CsSnGaF6 (space group P1), -3.6% uniaxial strain along [001], other dimensions held by CAM-B3LYP (remark: doubtful: this method may have relaxed the cell to another structure than the given one; without LO-TO splitting) -> highest zone-center phonon frequency 578 cm⁻¹
ordered AlAs0.25Sb0.75 (space group I-42m) by GGA-PBEsol (remark: doubtful) -> lattice constant c 12.07 Å
ordered Rb0.5Na0.5BeP (space group P4mm) by r²SCAN+D4 (remark: without LO-TO splitting) -> highest zone-center phonon frequency 587 cm⁻¹
Be2CuGaTe4 (space group I-42m) by PET-OMat-S (machine-learned potential) -> shear modulus (Hill average) 31.21 GPa, Young's modulus (Hill average) 78.01 GPa, elastic constant C11 79.51 GPa, elastic constant C12 37.86 GPa, elastic constant C13 37.64 GPa, elastic constant C33 82.77 GPa
In3AuBa2 (space group Cm), (001) in-plane biaxial strain of -3% by CHGNet 0.3.0 (machine-learned potential) -> energy relative to the unstrained cell 3.501 meV/atom, mean in-plane stress, positive in tension -0.574 GPa
RuTi2Mg3 (space group P4/mmm), using the Mg3Sc2Ru cell parameters by GGA-PBEsol -> density of states within about 0.2 eV of the Fermi level 1.092 states/eV per atom, Drude plasma energy (mean over directions) 3.092 eV, Drude plasma energy (in the basal plane) 3.320 eV, Drude plasma energy (along c) 2.578 eV, resistivity times mean free path, ρλ (mean over directions) 15.60 10⁻¹⁶ Ω m², resistivity times mean free path, ρλ (in the basal plane) 13.93 10⁻¹⁶ Ω m²
AgPd5Te (space group P4/mmm) by r²SCAN+rVV10 -> volume 17.0 Å³ per atom
ordered Si0.5Ge0.125Sn0.375 (space group Pmm2), P = 1 GPa by r²SCAN (remark: doubtful: the gap is so narrow that the bands may be crossed or inverted) -> theoretical smallest direct gap 0.199 eV
AlAcLi2Te2SeS (space group Cm) by GGA-PBEsol -> theoretical band gap 1.71 eV
SrYAuS3 (space group Cmcm) by DFT-LDA (remark: doubtful: it includes the strain energy of another functional's geometry) -> formation energy -1.70 eV per atom
HfWNbC3 (space group P3m1) by GGA-PBEsol -> formation energy 0.07 eV per atom
orthorhombic lanthanum tantalate, (010) in-plane biaxial strain of -3.6% by GGA-PBEsol -> lowest optical phonon at the zone centre (negative if imaginary) 53.38 cm⁻¹, mean electronic relative permittivity 5.122, long-wavelength refractive index (mean over directions) 2.263 [experimental value: unstrained LaTaO4 (monoclinic P21/c): electronic permittivity 4.63 (ceramic, 300 K, infrared reflectivity fit)]